DFT results

revPBE+D3 run on cubic EuTiO3 finished: unit-cell parameter a = 3.900 Å [measured: a = 3.897 Å (perovskite, cubic or pseudocubic cell)]
r2SCANh run on D03 Mn3Si finished: average volume per atom = 14 Å³ per atom [measured: volume = 11.71 Å³/atom (diffraction)]
DFT (PBEsol) run on rock-salt YS in Fm-3m finished: second-order elastic constant C33 = 259 GPa, second-order elastic constant C44 = 23.8 GPa, second-order elastic constant C66 = 23.8 GPa [measured: C44 = 30 GPa]
r2SCAN+DMFT on the frontier bands at 600 K, paramagnetic run on K2Mn(SO4)2·2H2O in P-1, on the r2SCAN+U structure finished: computed bandgap energy = 7.1 eV
rev-vdW-DF2 run on tetragonal CsO2 in I4/mmm finished: spin magnetic moment μ_S on the oxygen atom = 0.32 μ_B
G₀W₀@r2SCAN run on In(OH)3 in R-3, on the r2SCAN structure finished: computed lowest direct bandgap = 5.78 eV [measured: In(OH)3 (Im-3): band gap = 5.15 eV]
PBE+U run on Na3MoO4Cl in P4/nmm finished: average volume per atom = 17 Å³ per atom [measured: volume = 16.66 Å³/atom (296 K, diffraction)]
r2SCAN+rVV10 run on scheelite-type NaIO4 in I41/a finished: unit-cell parameter a = 5.265 Å, c-axis length = 11.686 Å [measured: a = 5.32, c = 11.93 Å (scheelite type)]